Mo6AlGa (space group Pm-3, no. 200) / GGA-PBE / density of states within about 0.2 eV of the Fermi energy: 0.468 states/eV per atom
AgSnF6 (space group P-1, no. 2) / DFT-LDA (remark: doubtful) / density of states within about 0.2 eV of the Fermi energy: 0.994 states/eV per atom
Ni3Al2 (space group P4/mmm), +0.75% biaxial strain in the (001) plane / GGA-PBEsol / density of states within about 0.2 eV of the Fermi energy: 0.682 states/eV per atom / spin polarization P close to the Fermi level: -9.11 % / E_strain: 0.805 meV/atom / mean in-plane stress σ∥ (positive = tensile): 1.406 GPa
β′-AgZn, +2.25% [110] uniaxial strain / GGA-PBE / density of states within about 0.2 eV of the Fermi energy: 0.255 states/eV per atom / mean Fermi velocity ⟨vF⟩: 13.97 10⁵ m/s
ZrSe (space group P63/mmc, no. 194) / LAK / density of states within about 0.2 eV of the Fermi energy: 0.390 states/eV per atom
AgCu2Sn (space group P-6m2, no. 187), +1.6% equibiaxial strain in (0001) / WC / density of states within about 0.2 eV of the Fermi energy: 0.414 states/eV per atom / mean Fermi velocity ⟨vF⟩: 9.283 10⁵ m/s
RuCuGa4 (space group Pmmm), +0.75% biaxial strain in the (001) plane / PBE+rVV10L / density of states within about 0.2 eV of the Fermi energy: 0.357 states/eV per atom
BaHfAl4 (space group F-43m, no. 216), +1% equibiaxial strain in (111) / GGA-PBE / density of states within about 0.2 eV of the Fermi energy: 0.728 states/eV per atom / E_strain: 1.404 meV/atom / mean in-plane stress σ∥ (positive = tensile): 1.049 GPa
Lu3ScN (space group Pm-3m, no. 221), under 1.5 GPa pressure / GGA-PBEsol / density of states within about 0.2 eV of the Fermi energy: 1.235 states/eV per atom
Ti2HfCN2 (space group I4/mmm), -4.5% uniaxial strain along [001], other dimensions held / r²SCAN / density of states within about 0.2 eV of the Fermi energy: 0.329 states/eV per atom / E_strain: 49.08 meV/atom / uniaxial stress (tension positive): -36.39 GPa
Co (space group Fd-3m, no. 227) / PW91 / density of states within about 0.2 eV of the Fermi energy: 1.143 states/eV per atom / spin polarization P close to the Fermi level: -73.51 % / largest single-site spin moment (m_max): 1.844 Bohr magnetons; vs experiment: Co (P63/mmc): ordered moment 1.71 μB (powder, for Co)
ZrPtSi2 (space group Pmn21, no. 31), -1.5% equibiaxial strain in (001) / DFT-LDA / density of states within about 0.2 eV of the Fermi energy: 0.273 states/eV per atom / E_strain: 6.870 meV/atom / mean in-plane stress σ∥ (positive = tensile): -4.810 GPa
MnFe7N2 (space group P4/mmm) / r²SCAN / density of states within about 0.2 eV of the Fermi energy: 0.544 states/eV per atom / spin polarization P close to the Fermi level: -62.77 % / largest single-site spin moment (m_max): 3.785 Bohr magnetons
IrPt3 (space group P4/mmm) / rev-vdW-DF2 / density of states within about 0.2 eV of the Fermi energy: 1.655 states/eV per atom
TaMoTe4 (space group P-6m2) / GGA-PBE / density of states within about 0.2 eV of the Fermi energy: 0.525 states/eV per atom
BiTaAs2Cl2 (space group P-6m2, no. 187) / r²SCAN+rVV10 / density of states within about 0.2 eV of the Fermi energy: 0.487 states/eV per atom
Ti2MoPtSi4 (space group Pm, no. 6) / SCAN / density of states within about 0.2 eV of the Fermi energy: 0.558 states/eV per atom
Li4AgCuBi2 (space group R3m, no. 160) / r²SCAN / density of states within about 0.2 eV of the Fermi energy: 0.022 states/eV per atom
Pt4Co2Ge3 (space group Amm2) / GGA-PBE / density of states within about 0.2 eV of the Fermi energy: 0.656 states/eV per atom / spin polarization P close to the Fermi level: -42.47 % / largest single-site spin moment (m_max): 0.794 Bohr magnetons
PdCuNiSn (space group F-43m, no. 216) / GGA-PBE / density of states within about 0.2 eV of the Fermi energy: 0.541 states/eV per atom / mean Fermi velocity ⟨vF⟩: 6.540 10⁵ m/s
SnSTe (space group P63mc, no. 186), at the lattice parameters of WSTe / PBE+D3(BJ) / density of states within about 0.2 eV of the Fermi energy: 0.549 states/eV per atom
Au3Ag2 (space group P4/mmm), on the lattice of Li3Ag2 / GGA-PBE / density of states within about 0.2 eV of the Fermi energy: 0.247 states/eV per atom
ReSTe (space group R3m, no. 160) / r²SCAN+rVV10 / density of states within about 0.2 eV of the Fermi energy: 0.799 states/eV per atom / mean Fermi velocity ⟨vF⟩: 2.849 10⁵ m/s
ZrS (space group P4/nmm) / r²SCAN / density of states within about 0.2 eV of the Fermi energy: 0.623 states/eV per atom / mean Fermi velocity ⟨vF⟩: 5.069 10⁵ m/s